DFT results

| crystal | symmetry | system | method | remark | result | measured |
|---|---|---|---|---|---|---|
| W2Mo2Se6TeS | P3m1 | - | PBE+D3(BJ) | - | energy of formation -0.6 eV/atom | - |
| ordered Hf0.5Ti0.5O2 | C2/m | (100) facet, 10.1 Å film | PBEsol | - | electron affinity 3.7 eV | - |
| Rb3PtO2 | P42/mnm | (100) facet, 6.5 Å film | SevenNet-0+D3(BJ) (machine-learned potential) | - | surface energy 0.4 J/m2 | - |
| LiBiBa6N2 | P-6m2 | - | PBEsol | doubtful | density of states within about 0.4 eV of the Fermi level 0.607 states/eV per atom | - |
| ordered Zr0.5Ti0.5Si | Pmn21 | - | PBEsol | - | volume 16 Å³/atom | - |
| FeNbO4 (iron(III) niobate) | Cmmm | F-on-O substitution (next to 1 Fe and 2 Nb), 1 in 24 | PBEsol+U | - | net spin moment of the cell 0.916 μB; largest spin moment on one atom 4.290 μB | - |
| HfNiSi2 | Pmn21 | (100) facet, 3.9 Å film | PBE | - | calculated band gap 0.0 eV | - |
| IrPtSi2 | - | (100) surface slab, about 7 Å thick (on the ordered crystal's own axes) | optB88-vdW | - | work function 5.1 eV | - |
| GaAs (gallium arsenide) | - | - | Tersoff (force field) | - | volume 23 Å³/atom | volume = 22.59 Å³/atom (diffraction) |
| ordered W0.5Mo0.5O2 | Cmmm | (100) facet, 3.5 Å film | PW91 | - | work function 5.7 eV | - |
| In2Ga2PAs3 | R3m | Sn substituting for In (next to 3 As and 1 P), 1 in 8 | PBEsol | - | calculated gap between filled and empty levels 0.000 eV | - |
| ordered Sc0.5Al0.5N | R3m | - | LDA | - | volume 12 Å³/atom | - |
| Ta2NbN3 | P-6 | S-on-N substitution, 1 in 18 | PBE | - | density of states within about 0.4 eV of the Fermi level 0.183 states/eV per atom | - |
| δ-tungsten mononitride | P-6m2 | (11-20) facet, 8.6 Å film | PET-OMat-S (machine-learned potential) | - | surface energy 1.7 J/m2 | - |
| L12 Au3Cu | - | (111) facet, 6.9 Å film | WC | doubtful: it includes the strain energy of another functional's geometry | surface energy 1.1 J/m2 | - |
| NaH (sodium hydride) | Fm-3m | (110) facet, 3.4 Å film | revPBE | - | ionization energy 4.2 eV | - |